We ran HSE06 on Ca₂Bi₂SiO₄(PO₄)₂ [P1, #1] and found that its calculated least direct gap is 4.62 eV. When Hg₂Ru₂O₇ [Fd-3m, #227] is calculated with r²SCAN+rVV10, the shear modulus is 84 GPa and the Young's modulus is 220 GPa. In the lab, Ga2O3 (beta, monoclinic, C2/m) shows a band gap of 4.6 eV (powder, 300 K, diffuse reflectance). When Ga2O3 [Cc] is calculated with DD-RSH-CAM with spin-orbit coupling, the calculated band gap is 6.1 eV. When CrSn₂O₆ [Pmn2₁, #31] is calculated with r²SCAN+U+rVV10, the volume is 11 Å³/atom. When TiGe3N5 [P3m1] is calculated with r2SCAN, the net magnetic moment is 0.0 μB/atom. When the (132) V₈WGe surface [I4₁/a, #88] is calculated with r2SCAN, the surface energy is 2.6 J/m2. We ran diffusion Monte Carlo on cohesion (with LDA's fixed nodes, against r²SCAN) on Be13C5N2 [I-4m2] and found that its correction by diffusion Monte Carlo to the cohesive energy is -0.30 eV per atom. We ran r²SCAN+rVV10 on CoRu2S6 [Pbca] and found that its density is 5.75 g/cm³, its energy above competing phases is 13 meV/atom, its cohesive energy is 4.74 eV/atom and its states at Fermi level is 0.12 per eV per atom. When the (113) surface of CsRb2TlAt4 [Pmm2] is calculated with r²SCAN+rVV10 (remark: perhaps lowered by a distortion), the surface energy is 0.2 J/m2. When SrY₂BiSe₆ [P1, #1] is calculated with r2SCAN, the net magnetic moment is 0.0 μB/atom. We ran r2SCAN on YCrMoN₄ [Imm2, #44] and found that its net magnetic moment is 0.0 μB/atom. We ran r²SCAN+U on La₂NiO₅ [P2₁, #4] and found that its formation energy is -2.7 eV/atom. We ran r²SCAN+U on CuTiO3 [P1] and found that its largest atomic moment is 0.69 μB, its magnetisation is 0.00 T and its lead of parallel spins over the best other order is -2 meV per magnetic atom. When the (001) Be₂Nb₂O₇ surface [P-1, #2] is calculated with PBEsol, the ionization energy is 7.5 eV. We ran r²SCAN+U+rVV10 on MnFe₃In₂O₉ [Cmcm, #63] and found that its magnetisation with spins free to turn is 0.21 T and its net moment per magnetic atom with spins free to turn is 0.75 μB. When Ca2Ni7 [R-3m] is calculated with r2SCAN, the density is 6.51 g/cm³, the energy above competing phases is -3 meV/atom, the cohesive energy is 4.19 eV/atom and the states at Fermi level is 0.72 per eV per atom.